Calculated properties

| Crystal | Space group | Case | experiment | Theory | Atomic volume [Å^3/atom] |
|---|---|---|---|---|---|
| InSb-IV | Cmcm | under uniaxial strain of +1.2% in the [001] direction | unstrained InSb (F-43m): volume 33.98 Å³/atom (diffraction) | r2SCAN | 29.0 |